DFT results

Ca2BiInO6 (No. 148); DFT (r2SCAN); distance to the next valence band: 0.00 eV
YSc3P4 (No. 65); DFT (r2SCAN); states at the Fermi level per eV per atom of its element (Y 4d): 0.11; states at the Fermi level per eV per atom of its element (Sc 3d): 0.11; states at the Fermi level per eV per atom of its element (P 3p): 0.080
RbFe3(CO3)4 (No. 5); hybrid DFT (HSE06); sizes of the largest moments within atomic spheres (Fe): 4.05 μB
Ba2Ag3AuSb4 (No. 115); r2SCAN+rVV10; density: 7.98 g/cm³
NiPd4Zn (No. 123); DFT (r2SCAN); field gradient Vzz (Ni): 1.93 ×10²¹ V/m²; field gradient's asymmetry (Ni): 0.00; quadrupole coupling size (Ni): 7.57 MHz; highest NQR line (Ni): 3.79 MHz; field gradient Vzz (Zn): -1.45 ×10²¹ V/m²; field gradient's asymmetry (Zn): 0.00
SrSnGe (No. 156); DFT (r2SCAN); volume: 29.3 Å³ per atom
CeSbTe (No. 129); r2SCAN+rVV10; states at Fermi level with spin-orbit coupling: 0.66 per eV per atom
C8H11Br3Ti (No. 2); r2SCAN + SOC; valence spin splitting: 0.00 meV; valence spin splitting coefficient α: 0.00 eV Å; conduction spin splitting: 0.00 meV; conduction spin splitting coefficient α: 0.00 eV Å
Fe2O(PO4) (C2/c); hybrid DFT (HSE06); calculated least direct gap: 0.97 eV
Rh2AuBe3 (No. 123); DFT (r2SCAN); states at the Fermi level: 0.19 per eV per atom
ZnIn2TiO6 (No. 146); DFT (r2SCAN); volume: 11.6 Å³ per atom
MgPd5P (P4/mmm); DFT (r2SCAN); nearest neighbours (Pd–P): 2.41 Å; nearest neighbours (Mg–Pd): 2.76 Å
RhIrZn6 (Pmm2); DFT (r2SCAN); elastic constant (C11): 265 GPa; elastic constant (C12): 95.6 GPa; elastic constant (C13): 113 GPa; elastic constant (C22): 262 GPa; elastic constant (C23): 102 GPa; elastic constant (C33): 208 GPa
C6H22BiCl6N3O (No. 2); r2SCAN+rVV10; volume: 10.8 Å³ per atom; vs experiment: volume 11.29 Å³/atom (296 K, diffraction)
Zr2ON2 (No. 1); DFT (r2SCAN); energy above hull: 6 meV/atom; cohesive energy: 7.16 eV/atom; density: 5.76 g/cm³
La3RhO6 (No. 148); hybrid DFT (HSE06); calculated least direct gap: 3.31 eV; calculated band gap with spin-orbit coupling: 3.22 eV